Computed values

We ran MACE-MPA-0 (machine-learned potential) on ScInGa₂Al₂N₆ (space group Cm, no. 8) (+1% biaxial (100) strain at constant perpendicular cell length) and found that its E(ε) − E(0) is 2.625 meV per atom and its avg. in-plane stress (+ = tension) is 3.292 GPa.
We ran PBEsol on an ultrathin sheet of NbSSe (isotropic in-plane strain of -3%) (remark: doubtful) and found that its vacuum work function is 5.5 eV.
We ran MACE-MPA-0 (machine-learned potential) on potassium bismuth zirconium oxide (KBiZr₂O₆) (space group P4/mmm, no. 123) and found that its volume per atom is 15 Å³/atom.
We ran vdW-DF-cx on hafnium oxide (HfO₂) (space group P4₂/nmc, no. 137) ((001) plane strained biaxially by +2%) (remark: without LO-TO splitting) and found that its maximum zone-center phonon frequency (no LO-TO splitting) is 645 cm-1. In experiments on unstrained HfO2 (P21/c), the highest zone-centre phonon is 773 cm⁻¹ (Raman scattering).
When tetragonal LiInO₂ ((001) plane strained biaxially by +1.2%) is calculated with RPBE, the E(ε) − E(0) is 1.656 meV per atom and the avg. in-plane stress (+ = tension) is 1.868 GPa.
We ran revPBE on Si₃C₂Ge (space group Imm2, no. 44) and found that its DOS near EF (about ±0.2 eV) is 0.129 states/eV per atom.
We ran PBE on Si₈C₇Ge (space group Pm, no. 6) ((001) plane strained biaxially by -0.5%) and found that its longest Ge–neighbour distance in the first coordination sphere is 2.256 Å and its strain perpendicular to the (001) plane is 0.148 %.
We ran PBEsol on Ba5Si3 (space group I4/mcm) (remark: doubtful: it includes the strain energy of another functional's geometry) and found that its ΔHf is -0.4 eV per atom. Experiment gives Ba5Si3 (P4/ncc) a formation enthalpy of -339.2 kJ/mol (powder, Knudsen effusion vapour pressures).